Simulation summary

At the r2SCAN level, LuRu2Ga (Fm-3m, no. 225) shows an enthalpy of formation of -0.3 eV per atom.
According to r2SCAN, Fe6Al2H (Fm-3m) has an enthalpy of formation of -0.2 eV per atom.
At the r2SCAN level, MnNb3N3 (Pm-3m, no. 221) shows an enthalpy of formation of -1.0 eV per atom.
According to r2SCAN, rock-salt ScSb (Fm-3m) has an enthalpy of formation of -1.1 eV per atom. Experiment gives it a formation enthalpy of -224 kJ/mol (298 K, direct synthesis calorimetry).
At the PBEsol level, TiWC2 (P4/mmm, no. 123) shows an enthalpy of formation of -0.5 eV per atom.
According to r2SCAN, Zr3Te (Amm2, no. 38) has an enthalpy of formation of -0.4 eV per atom.
At the r2SCAN level, CuBeAlSi2S7 (P3_1, no. 144) shows an enthalpy of formation of -0.8 eV per atom.
According to r2SCAN, TiTa3W4 (Im-3m, no. 229) has an enthalpy of formation of 0.0 eV per atom.
According to r2SCAN+rVV10, YTaN2 (P6_3/mmc, no. 194) has an enthalpy of formation of -1.7 eV per atom.
According to r2SCAN, ScZrTiOs2Ir (P4mm) has an enthalpy of formation of -0.8 eV per atom.
At the r2SCAN+rVV10 level, MgHf6B8C3 (P-3m1) shows an enthalpy of formation of -0.8 eV per atom.
At the r2SCAN level, Ca2TbMgMn3As3O3 (P4/nmm, no. 129) shows an enthalpy of formation of -1.9 eV per atom.